Simulation summary

MACE-MPA-0 (machine-learned potential) run on KNbO8Rb2 (I-42m, No. 121) finished: elastic constant C44 = 14.34 GPa, Poisson's ratio (Hill average) = 0.315, longitudinal speed of sound in a polycrystal = 4.107 km/s, transverse speed of sound in a polycrystal = 2.134 km/s, elastic Debye temperature = 274.8 K
PET-OMat-S (machine-learned potential) run on AlCuIr (P3m1, No. 156) finished: elastic constant C44 = 51.77 GPa, Poisson's ratio (Hill average) = 0.332, longitudinal speed of sound in a polycrystal = 4.742 km/s, transverse speed of sound in a polycrystal = 2.376 km/s, elastic Debye temperature = 330.3 K
MACE-MPA-0 (machine-learned potential) run on C2SiTi (P3m1, No. 156) finished: elastic constant C44 = 50.28 GPa, Poisson's ratio (Hill average) = 0.324, longitudinal speed of sound in a polycrystal = 8.523 km/s, transverse speed of sound in a polycrystal = 4.351 km/s, elastic Debye temperature = 636.6 K
PET-OMat-S (machine-learned potential) run on Al10CrTa (P312, No. 149) finished: elastic constant C44 = 85.87 GPa
PBE+D3(BJ) run on AgIO4 (I-42m, No. 121) (remark: doubtful) finished: elastic constant C44 = 8.54 GPa, Poisson's ratio (Hill average) = 0.382
rigid-ion Morse (force field) run on cassiterite (tin dioxide) finished: elastic constant C44 = 125.5 GPa, Poisson's ratio (Hill average) = 0.269, longitudinal speed of sound in a polycrystal = 7.277 km/s, transverse speed of sound in a polycrystal = 4.091 km/s, elastic Debye temperature = 592.5 K [experiment: C44 = 103.1 GPa (cassiterite (rutile structure), 298 K), Poisson's ratio = 0.291 (polycrystal, 293 K), longitudinal speed of sound = 7.046 km/s (single crystal, Voigt-Reuss-Hill average of ultrasonic elastic constants), transverse speed of sound = 3.84 km/s (rutile), Debye temperature = 555 K (single crystal, from elastic constants, from ultrasonic elastic constants)]
PET-OMat-S (machine-learned potential) run on indium nitride (InN), at 3 GPa finished: elastic constant C44 = 53.08 GPa [experiment: InN (P63mc): C44 = 55 GPa (film, grazing-incidence inelastic x-ray scattering)]
AM05 run on Mo (Im-3m) finished: elastic constant C44 = 110.1 GPa, Poisson's ratio (Hill average) = 0.303, longitudinal speed of sound in a polycrystal = 6.623 km/s, transverse speed of sound in a polycrystal = 3.521 km/s, elastic Debye temperature = 471.1 K [experiment: C44 = 109 GPa (bcc, single crystal), Poisson's ratio = 0.32 (isotropic), longitudinal speed of sound = 6250 m/s (bcc), transverse speed of sound = 3.4 km/s (293 K), Debye temperature = 375 K (average value)]
PET-OMat-S (machine-learned potential) run on Ta3V8W (R3m) finished: elastic constant C44 = 59.30 GPa
DFT (PBEsol) run on gold (Au) finished: elastic constant C44 = 35.67 GPa [experiment: C44 = 42 GPa (fcc)]
PET-OMat-S (machine-learned potential) run on AlIn2N3 (I-4m2, No. 119) finished: elastic constant C44 = 93.67 GPa, Poisson's ratio (Hill average) = 0.287, Vickers hardness (empirical estimate) = 10.47 GPa, longitudinal speed of sound in a polycrystal = 6.278 km/s, transverse speed of sound in a polycrystal = 3.434 km/s, elastic Debye temperature = 472.4 K
PET-OMat-S (machine-learned potential) run on SrAsFeMnO6 (R3) (remark: not the ground state) finished: elastic constant C44 = 59.15 GPa
SevenNet-l3i5 (machine-learned potential) run on HfN2W (P-6, No. 174) finished: elastic constant C44 = 85.02 GPa, Poisson's ratio (Hill average) = 0.387, longitudinal speed of sound in a polycrystal = 5.083 km/s, transverse speed of sound in a polycrystal = 2.184 km/s, elastic Debye temperature = 322.5 K
GFN1-xTB (tight binding) run on HfS8Ti3 (P-4m2, No. 115) finished: elastic constant C44 = 14.44 GPa, Poisson's ratio (Hill average) = 0.357, longitudinal speed of sound in a polycrystal = 5.335 km/s, transverse speed of sound in a polycrystal = 2.517 km/s, elastic Debye temperature = 322.7 K
EAM (force field) run on Co2NiPt (R3m, No. 160) finished: elastic constant C44 = 53.74 GPa, Poisson's ratio (Hill average) = 0.358, longitudinal speed of sound in a polycrystal = 4.503 km/s, transverse speed of sound in a polycrystal = 2.117 km/s, elastic Debye temperature = 309.9 K
DFT (PBE) run on GeSi (P-6m2, No. 187) finished: elastic constant C44 = 43.23 GPa, Poisson's ratio (Hill average) = 0.219, Vickers hardness (empirical estimate) = 7.748 GPa, longitudinal speed of sound in a polycrystal = 6.117 km/s, transverse speed of sound in a polycrystal = 3.669 km/s, elastic Debye temperature = 431.7 K